rhombohedral ordered AlP0.5As0.5 (R3m, #160) / r2SCAN meta-GGA / CBM effective mass: 0.32 m0
AgNbO3 (Pm-3m) / HSE06@PBE / calculated electronic band gap: 3.35 eV [lab value: AgNbO3 (phase not stated): band gap 2.86 eV]
rhombohedral ordered Ga0.5Al1.5O3 (R-3, #148), R-3 order with 12% unlike pairs / DFT (PBEsol) / configurational energy (R3 ordering taken as zero): 1.462 meV/atom
monoclinic HfPdSe4 (P2/m, #10), +3% biaxial strain in the (100) plane / rev-vdW-DF2 / calculated electronic band gap: 0.00 eV
TiF3, sheet, +1% biaxial strain in its plane / MACE-MPA-0 (machine-learned potential) / elastic strain energy: 0.291 meV/atom / mean normal membrane stress (tension positive): 0.173 N/m
trigonal Hg2PI (P3m1, #156) / PBE+D3(BJ) / average volume per atom: 31.8 Å^3/atom
cubic perovskite CaHfO3 (Pm-3m, #221) / HSE06@PBE / calculated electronic band gap: 5.38 eV
monoclinic ordered Ge0.25Si0.75O2 (C2, #5), -2.4% biaxial strain in the (001) plane / r2SCAN meta-GGA / cell length a: 6.898 Å / lattice parameter b: 6.893 Å / unit cell dimension c: 6.913 Å / volumetric mass density: 2.878 g/cc / mean nearest-neighbour distance: 1.626 Å / shortest center-to-vertex distance in the O coordination polyhedron: 1.611 Å
orthorhombic TiWRu3Ni3 (Pmm2, #25) / DFT (PBEsol) / density of states within about 0.2 eV of the Fermi energy: 0.962 states/eV per atom
orthorhombic AuTe2I (Pmma, #51), +0.5% uniaxial strain along [001] / PET-MAD-S 1.6 (machine-learned potential) / average volume per atom: 31.9 Å^3/atom [lab value: unstrained AuTe2I (Pmma): volume 30.24 Å³/atom (diffraction)]
tetragonal La6AlPb (P4/mmm, #123) / DFT (PBE) / average volume per atom: 32.1 Å^3/atom
PdNiGeSi (P21/m), +1.5% biaxial strain in the (001) plane / CHGNet 0.3.0 (machine-learned potential) / elastic strain energy: 1.840 meV/atom / average in-plane stress (tensile positive): 0.416 GPa
orthorhombic ordered Sn0.5Ge0.25Si0.25O2 (Pmmm, #47), +1.5% shear strain between [010] and [100] / PBE0 / calculated lowest direct band-gap energy E_dir: 3.691 eV
trigonal ordered Cd0.5Hg0.5Se0.5Te0.5 (P3m1, #156), -1% biaxial strain in the (0001) plane / Stillinger-Weber (force field) / average volume per atom: 30.5 Å^3/atom
rhombohedral HfTa2MoC4 (R3m, #160) / SCAN / calculated electronic band gap: 0.00 eV
rhombohedral ordered Ga1.5Al0.5Se3 (R3, #146) / DFT (PBEsol) / lowest zone-center optical phonon frequency (negative if imaginary): 59.24 cm^-1
hexagonal CuIn2GeO6 (P-6m2, #187), +3% biaxial strain in the (11-20) plane, other dimensions held / PBEsol+D3(BJ) / maximum site-projected spin moment: 0.585 μ_B
InGaAl2O6 (R3), +1.6% biaxial strain in the (0001) plane / DFT (PBE) / cell length a: 5.164 Å / unit cell dimension c: 13.44 Å / volumetric mass density: 5.369 g/cc / mean nearest-neighbour distance: 1.956 Å / shortest center-to-vertex distance in the In coordination polyhedron: 2.116 Å / longest In bond length in the first coordination shell: 2.304 Å
rhombohedral GaB4As5 (R3m, #160) / rev-vdW-DF2 / E_form: 0.06 eV per atom
CaS (Fm-3m), on the lattice of CaSe / DFT (PBEsol) / orientationally averaged electronic relative permittivity εr,∞: 4.955 / polarization-averaged long-wavelength refractive index: 2.226 / ne − no: 0.000
tetragonal FePt2Ni (P4/mmm, #123) / DFT-LDA / net magnetization: 1.18 Bohr magnetons per atom
tetragonal RuIn3 (P42/mnm, #136), -1.5% uniaxial strain along [110] / DFT (PBE) / elastic strain energy: 2.102 meV/atom / uniaxial normal stress (compression negative): -1.917 GPa
trigonal ordered PtSSe0.5Te0.5 (P3m1, #156) / r2SCAN+D3(BJ) / density of states within about 0.2 eV of the Fermi energy: 0.586 states/eV per atom
monoclinic AgCu5Sn2 (Pm, #6), +2.4% uniaxial strain along [001] / SevenNet-0 (machine-learned potential) / elastic strain energy: 1.298 meV/atom / uniaxial normal stress (compression negative): 1.101 GPa
orthorhombic CdVO3 (Cmcm, #63), started as Cmcm / LDA+U / net magnetization: 0.20 Bohr magnetons per atom [lab value: CdVO3 (Pnma): net moment 0.2 μB/atom (roughly, at 2 K, by SQUID magnetometry, on a polycrystal)]
orthorhombic FeNiB (Ima2, #46), +2.4% biaxial strain in the (001) plane / DFT (PBE) / calculated electronic band gap: 0.00 eV
NaBiPI (R3m) / DFT (PBEsol) / lowest zone-center optical phonon frequency (negative if imaginary): 56.21 cm^-1
orthorhombic TiNbSi4 (Amm2, #38), -1.5% biaxial strain in the (001) plane / MACE-MPA-0 (machine-learned potential) / elastic strain energy: 7.583 meV/atom / average in-plane stress (tensile positive): -5.612 GPa
rhombohedral Co2PdNi2 (R-3m, #166), +2% biaxial strain in the (0001) plane / DFT-LDA / net magnetization: 1.03 Bohr magnetons per atom
TlGaSSe, freestanding sheet / HSE06@PBE (remark: doubtful) / electron affinity χ: 3.88 eV
tetragonal FePt4Ni3 (P4mm, #99) / r2SCAN meta-GGA (remark: doubtful: it includes the strain energy of another functional's geometry) / E_form: -0.14 eV per atom
rhombohedral ordered CdSn0.5Ge0.5O3 (R3, #146) / DFT (PBE) / C33: 182.5 GPa / C44: 70.43 GPa / VRH Poisson's ratio: 0.285 / longitudinal wave speed cL in a polycrystal: 5.888 km/s / transverse wave speed cT in a polycrystalline solid: 3.226 km/s / Debye temperature from elastic wave velocities: 469.4 K